First-principles data

Formula  Space group  Case  Method  Remark  Result  measured
Cu3 Ni4 Zn1  I4/mmm  -  WC  doubtful: it includes the strain energy of another functional's geometry  formation energy per atom -0.05 eV per atom  -
Cu2 Mg1 Y2  P4/mbm  -  HSE03  -  calculated bandgap 0.00 eV  -
powellite (CaMoO4)  -  -  LAK  -  volume per atom 13.1 A^3/atom  volume = 12.98 Å³/atom (diffraction)
Ge1 Li2 Mn1 Se4  I-42m  -  PET-OMat-S (machine-learned potential)  -  lowest q = 0 optical phonon frequency ν_opt (minus sign if imaginary) 68.66 cm-1  -
Cu5Sn4  I4/mmm  on the lattice of Cu5Al4  r²SCAN  -  calculated bandgap 0.00 eV  -
ordered Al0.5Ga0.5  R-3m  -1% biaxial strain in the (0001) plane  r²SCAN  doubtful: the k-mesh, or the interpolation on it, may be too coarse  length of lattice vector c 13.44 Å; density 4.918 g/cm³; average distance from each atom to its closest neighbor 2.797 Å; minimum first-shell coordination distance d_min of Ga 2.797 Å; strain component in the direction normal to (0001) 0.590 %  -
Mn1 Pd5 Sb1  P4/mmm  -  r²SCAN  -  volume per atom 16.7 A^3/atom  -
Mg1 Pt1 Ru1 Ta1  F-43m  -  PBEsol  -  volume per atom 15.4 A^3/atom  -
O6 Sr2 Ti1 W1  C2/m  -2.4% uniaxial strain along [100], other dimensions held  HSE06  -  density of electronic states g(E) within roughly 0.2 eV on either side of the Fermi level 0.235 states/eV per atom; strain-induced change in total energy 7.385 meV/atom; σ (uniaxial, tension positive) -8.373 GPa  -
In  I4/mmm  -  r²SCAN  -  volume per atom 26.3 A^3/atom  volume = 26.02 Å³/atom (diffraction)
Ni3 Rh5  I-4m2  -  PBEsol  -  net magnetization 0.41 μB per atom  -
Al2 Ta2 Ti1  P4/mbm  on the lattice of TiMo2Al2  HSE12  -  density of electronic states g(E) within roughly 0.2 eV on either side of the Fermi level 0.358 states/eV per atom  -